Calculated properties

ferroelectric LiNbO3, [11-20] axis strained by +2.4%, remaining dimensions unchanged by HSE => computed band gap 4.83 eV [experiment: unstrained LiNbO3 (R3c): optical gap 3.7 eV (single crystal)]
InGaSe2 (space group P3m1), -3% uniaxial strain along [11-20] by r2SCAN+rVV10 => computed band gap 0.92 eV
Ga3AlAs4 (space group P3m1, No. 156), at 3 GPa by r2SCAN+D4 => computed band gap 1.06 eV [experiment: Ga0.75Al0.25As (alloy, F-43m): band gap 1.81 eV (film, 300 K, direct, reflectivity)]
NiFBr (space group R3m) by DFT-LDA => computed band gap 0.24 eV
GeSi5N8 (space group I-4), -0.8% biaxial strain in the (001) plane by PBE+D3 => computed band gap 3.62 eV
Ga4Al4As7Sb (space group Pm, No. 6) by HSE06@PBE => computed band gap 1.16 eV
HfSi4C5 (space group P3m1, No. 156) by GGA-PBEsol => computed band gap 1.14 eV
Rb2TeCl3Br3 (space group R3m, No. 160), with the lattice vectors of K2TeCl3Br3 by HSE03 => computed band gap 2.66 eV
CoNi3Ge2Si2 (space group Pm), +0.5% biaxial strain in the (001) plane by r²SCAN => computed band gap 0.00 eV
CrGeTe3, nanosheet by HSE03 => computed band gap 0.85 eV
Mo2S3Se (space group P3m1), +1% uniaxial strain along [11-20], other dimensions held by HSE06@PBE => computed band gap 1.16 eV [experiment: Mo2S3Se (alloy, P63/mmc): optical gap 1.79 eV (1 layer, photoluminescence)]
Cs2FCl (space group R-3m, No. 166), biaxially strained by +2.4% in the (0001) plane by SCAN => computed band gap 5.60 eV